RhSi2Y in Immm / r2SCAN / heat of formation -0.97 eV atom⁻¹
BaMg2Sb2 in P-3m1, element: Sb / a learned potential, harmonic, on a structure that the potential relaxed and DFT didn't / lowest zone-center optical phonon frequency (MLIP, imaginary shown as negative) 74 1/cm / ML-potential frequency of the top Gamma-point phonon excluding the LO shift 243 1/cm / phonon ω_min over cell-doubling q (ML potential, < 0 if imaginary) 44 1/cm / wavenumber of the largest imaginary mode from a machine-learned force field (written as negative, 0 if absent) 0 1/cm / maximum phonon frequency (machine-learning potential) 269 1/cm / first moment of the normalised phonon DOS from a machine-learned potential 142 1/cm
GaPd2Y in Fm-3m / r2SCAN / width of the energy window where the principal components of Re ε differ in sign 0.00 eV / chroma in the L*a*b* color space 37 / L* 76 / a* (+ red, − green) 5 / color coordinate b* 36 / minimum plasma energy over polarizations 5.89 eV
O6ThTi2 in P-31m / r2SCAN+rVV10 / highest zone-centre vibrational wavenumber excluding the longitudinal-optical (LO) shift 733 1/cm / phonon frequency ω of the strongest Raman-active mode with 120 < ω < 400 cm⁻¹ 234 1/cm / scattering efficiency S of the strongest band at Raman shifts from 120 to 400 cm⁻¹ 182.5 10⁻⁹ per cm and steradian / total Raman scattering efficiency in the 120–400 cm⁻¹ range (excluding LO modes) 210.3 10⁻⁹ per cm and steradian / integrated intensity of the strongest Raman peak between 120 and 400 cm⁻¹ relative to the whole spectrum 10 % [experimental value: O6ThTi2 (brannerite (monoclinic), C2/m): highest zone-centre phonon = 765 cm⁻¹ (ceramic, Raman spectroscopy)]